| Compound | Space group | Case | Theory | Result | experiment |
|---|---|---|---|---|---|
| C10H12Cl2AgN4O2 | P-1 | at 6 GPa | r²SCAN+D3(BJ) | lattice constant a 3.394 Å; lattice constant b 6.908 Å; lattice constant c 11.31 Å; density 2.529 g/cm³; mean distance to the nearest neighbour 1.264 Å; shortest distance from N to its first shell of neighbours 1.320 Å | - |
| LaYScGaC | Pmmm | under biaxial strain of -1.6% in the (001) plane | DFT-r2SCAN | lattice constant a 4.464 Å; lattice constant b 4.923 Å; lattice constant c 15.27 Å; density 5.264 g/cm³; mean distance to the nearest neighbour 2.557 Å; shortest distance from Sc to its first shell of neighbours 2.232 Å | - |
| BaSr3Cd4Bi4S2 | Amm2 | under 1.5 GPa pressure | DFT-r2SCAN | lattice constant a 7.136 Å; lattice constant b 7.139 Å; lattice constant c 17.09 Å; density 6.674 g/cm³; mean distance to the nearest neighbour 2.859 Å; shortest distance from Sr to its first shell of neighbours 2.823 Å | - |
| LuPt2Ni | P4/mmm | - | DFT-PBEsol | lattice constant a 3.951 Å; lattice constant c 3.946 Å; density 16.82 g/cm³; mean distance to the nearest neighbour 2.792 Å | - |
| C9H5F3MoO3 | P1 | under 2 GPa pressure | r²SCAN+D3(BJ) | lattice constant a 6.105 Å; lattice constant b 6.193 Å; lattice constant c 6.528 Å; density 2.375 g/cm³; mean distance to the nearest neighbour 1.194 Å; shortest distance from H to its first shell of neighbours 1.074 Å | C9H5F3MoO3 (P1): a = 6.453, b = 6.544, c = 6.785 Å (single crystal, 123 K, single-crystal X-ray diffraction, on the paper's own axes) |
| In3S4 | Cmmm | under uniaxial strain of -2% in the [010] direction | DFT-r2SCAN | lattice constant a 7.839 Å; lattice constant b 10.45 Å; lattice constant c 3.855 Å; density 4.973 g/cm³; mean distance to the nearest neighbour 2.617 Å; shortest distance from S to its first shell of neighbours 2.616 Å | - |
| Mg2MnSe3 | Imm2 | under 2 GPa pressure | DFT-PBEsol | lattice constant a 4.134 Å; lattice constant b 12.32 Å; lattice constant c 5.793 Å; density 3.832 g/cm³; mean distance to the nearest neighbour 2.495 Å; shortest distance from Mn to its first shell of neighbours 2.470 Å | - |
| lead metastannate | C2/m | - | r²SCAN+rVV10 | lattice constant a 14.23 Å; lattice constant b 3.249 Å; lattice constant c 7.558 Å; density 8.166 g/cm³; mean distance to the nearest neighbour 2.097 Å; β of the conventional cell 119.5 ° | PbSnO3 (phase not stated): density = 8.1 g/cm³ |
| U3Sb4 | I-43d | +2.4% biaxial strain in the (111) plane | DFT-PBEsol | lattice constant a 9.036 Å; density 10.83 g/cm³; mean distance to the nearest neighbour 3.061 Å; shortest distance from U to its first shell of neighbours 3.058 Å; longest distance from U to its first shell of neighbours 3.220 Å; strain normal to the (111) plane -2.084 % | unstrained U3Sb4 (body-centred cubic, I-43d): a = 9.113 Å |
| TaNbAu6Zn4 | P4/mmm | under 15 GPa pressure | DFT-r2SCAN | lattice constant a 2.888 Å; lattice constant c 43.21 Å; density 15.82 g/cm³; mean distance to the nearest neighbour 2.695 Å; shortest distance from Au to its first shell of neighbours 2.664 Å; longest distance from Au to its first shell of neighbours 2.888 Å | - |
| Cu2ZnSnSSe3 | P1 | under uniaxial strain of -0.5% in the [001] direction | DFT-r2SCAN | lattice constant a 5.630 Å; lattice constant b 5.637 Å; lattice constant c 6.842 Å; density 5.424 g/cm³; mean distance to the nearest neighbour 2.362 Å; shortest distance from Zn to its first shell of neighbours 2.348 Å | - |
| η-AuSn4 | Ccce | under uniaxial strain of +3% in the [010] direction | DFT-r2SCAN | lattice constant a 6.436 Å; lattice constant b 12.40 Å; lattice constant c 6.478 Å; density 8.633 g/cm³; mean distance to the nearest neighbour 2.893 Å; shortest distance from Sn to its first shell of neighbours 2.893 Å | AuSn4 (Ccce): a = 6.516 Å (298 K, Bond X-ray diffractometry, on the paper's own axes); unstrained AuSn4 (Aea2): density = 8.931 g/cm³ (297.8 K, specific gravity of alloy at this composition) |